Task: estimate the DFT (PBEsol) result for a (10-11) film of Ta6Al7 (about 13 Å thick).
Answer: computed band gap 0.0 eV

Task: estimate the HSE06 hybrid DFT result for Li2SiF6 (lithium hexafluorosilicate) (P321).
Answer: computed band gap 10.9 eV

Q: What does LDA (VWN) give for Cu2CdGeSe2S2 (Fmm2) (remark: doubtful: the gap is so narrow that the bands may be crossed or inverted)?
A: The computed band gap is 0.1 eV.

Experimentally, SnS0.75Se0.25 (alloy, orthorhombic, Pnma) has a smallest direct gap of 1.2 eV (film, UV-Vis transmission).
Q: What does M06-SX give for Sn4SeS3 (Cm)?
A: The computed band gap is 0.9 eV.

Task: estimate the r2SCAN0 result for Bi4Ca4O8IBr2Cl (P1).
Answer: computed band gap 5.3 eV

Q: What does DFT (PBEsol) give for a (010)-oriented NiPd2Te6 surface (C2/m) (6.0 Å film)?
A: The computed band gap is 0.0 eV.

Task: estimate the DFT (PBEsol) result for Ga2Ag7Au2 (C2/m).
Answer: computed band gap 0.0 eV

Task: estimate the HISS+SOC result for the (010) surface of YSc5S6 (C2/m) (16.5 Å film).
Answer: computed band gap 0.0 eV

Q: What does PBEsol+SOC give for a (0001) surface slab of Y2Mg4Ca3 (about 10 Å thick (on the ordered crystal's own axes), with Sr for the outermost Ca)?
A: The computed band gap is 0.0 eV.

Task: estimate the r2SCAN+rVV10 result for a (10-10)-oriented heazlewoodite-type trinickel diselenide surface (5.1 Å film).
Answer: computed band gap 0.0 eV

Q: What does WC give for AgCaSb (Pnma)?
A: The computed band gap is 0.0 eV.

Task: estimate the r2SCAN meta-GGA result for a (11-20)-oriented La2PAs surface (R-3m) (6.4 Å film).
Answer: computed band gap 0.0 eV

Task: estimate the HSE06 hybrid DFT result for a (11-20) surface slab of Ga2Pd4LaCa (about 9 Å thick, with Ba for the outermost Ca).
Answer: computed band gap 0.0 eV

Q: What does WC give for Sr5BaN3H3 (P31m)?
A: The computed band gap is 1.9 eV.

Q: What does r2SCAN+rVV10 give for the (110) surface of Ti2Ni3Si4 (Cmce) (7.0 Å film)?
A: The computed band gap is 0.0 eV.

Task: estimate the DFT-LDA result for a 2D form of VCu2S4 (P-42m) (2 layers).
Answer: computed band gap 0.0 eV

Task: estimate the DFT (PBEsol) result for Ni2CoMo (I4/mmm).
Answer: computed band gap 0.0 eV

Task: estimate the HSE06 hybrid DFT result for the (100) surface of Y3PSb2 (I4/mmm) (8.4 Å film).
Answer: computed band gap 0.0 eV

Q: What does HSE06 hybrid DFT give for the (11-20) surface of KMnSbI6 (P312) (11.3 Å film)?
A: The computed band gap is 2.9 eV.

Task: estimate the HSEsol result for the (11-20) surface of MgZnGa (P-6m2) (8.7 Å film).
Answer: computed band gap 0.0 eV

Q: What does HSE06 hybrid DFT give for a (010)-oriented Bi2AuPtBa surface (P21/m) (9.8 Å film)?
A: The computed band gap is 0.0 eV.

Task: estimate the HSE06 hybrid DFT result for AgPt2Se3 (P-3m1).
Answer: computed band gap 0.7 eV

When bulk Ga3Nb5 (tetragonal, I4/mcm) is measured, the band gap is 0 eV (a metal, no gap).
Q: What does BEEF-vdW give for a (101)-oriented Ga3Nb5 surface (I4/mcm) (9.0 Å film)?
A: The computed band gap is 0.0 eV.

Task: estimate the HSEsol result for a (110)-oriented BiAgSrBa surface (F-43m) (5.7 Å film).
Answer: computed band gap 0.4 eV